Calculated properties

Within r2SCAN, ordered GeS0.125Se0.625Te0.25 (Pm) is found to have a hole effective mass (harmonic mean over directions) of 0.370 m_e. Within PBEsol, bcc iron (Im-3m) is found to have a bulk modulus of 226 GPa. As measured, it has a bulk modulus of 160 GPa (bcc). Within PET-MAD-S 1.6 (machine-learned potential), ferroelectric sodium nitrite (+1.5% shear, axes [001] and [100]) is found to have an energy relative to the unstrained structure of 0.125 meV per atom and a tangential stress of 0.148 GPa. chalcopyrite AgAlSe2 (I-42d) (-3% biaxial strain in the (100) plane) was studied in PET-OMAD-S+D3(BJ) (machine-learned potential), where its energy relative to the unstrained structure equals 6.300 meV per atom and its direction-averaged in-plane stress σ_ip (positive for tension) equals -1.478 GPa. YAlO3 (yttrium orthoaluminate) (I4/mcm) was studied in AM05 (remark: doubtful: it includes the strain energy of another functional's geometry), where its total-energy difference E − E_R-3c equals 19.77 meV per atom. Within LDA, LiInSeTe (I212121) ((001) biaxial strain, ε = +1.5%) is found to have a hole effective mass (harmonic mean over directions) of 0.362 m_e. Within AM05, Pb2InSbO6 (P4/mmm) is found to have a volume of 14 A^3/atom. FePtPdNi (Pmmm) was studied in LAK (remark: doubtful: it includes the strain energy of another functional's geometry), where its formation energy equals -0.2 eV/atom. Mg2HfTiO6 (Fm-3m) was studied in LDA, where its computed VBM–CBM gap equals 1.2 eV. CaCu5-type LaCo5 was studied in PBE, where its electronic density of states near the Fermi level (within about 0.2 eV) equals 1.670 states/eV per atom, its spin polarization P close to the Fermi level equals -81.70 % and its maximum spin magnetic moment on a single atom equals 1.511 μB. When it is measured, the ordered moment is 1.6 μB (for Co, 293 K, time-of-flight neutron powder diffraction). Within optB88-vdW, Hf2Si (dihafnium silicide) (I4/mcm) is found to have an electronic density of states near the Fermi level (within about 0.2 eV) of 0.423 states/eV per atom. Sn3GeO4 (Cm) (at 4 GPa) was studied in rev-vdW-DF2, where its unit-cell parameter a equals 4.799 Å, its b-axis length equals 4.612 Å, its unit-cell edge length c equals 11.18 Å, its ρ equals 6.613 g/cm^3, its mean distance to the closest neighbouring atom equals 2.070 Å and its minimum first-shell distance around Ge equals 1.926 Å. Within MEAM (force field), CoNiAl2 (Cmmm) (remark: doubtful: it relaxed to a cell whose proportions differ from the given one's by over 8%) is found to have a VRH shear modulus G of 93.91 GPa, an E_Hill of 235.6 GPa, a VRH Poisson's ratio of 0.255, a longitudinal sound speed in the polycrystalline material of 6.902 km/s, a transverse sound velocity v_t of the polycrystalline aggregate of 3.961 km/s and an elastic Debye temperature θ_D of 573.7 K. Within r2SCAN, AlCu (R-3m) is found to have an electronic density of states near the Fermi level (within about 0.2 eV) of 0.310 states/eV per atom and an average Fermi velocity of 9.450 10⁵ m/s. Li2VNbO6 (R-3) was studied in CHGNet 0.3.0 (machine-learned potential), where its volume equals 10 A^3/atom. Within PBEsol, delafossite AgCrO2 (R-3m) is found to have a softest optical mode frequency at q = 0 (negative if unstable) of -32.95 cm^-1.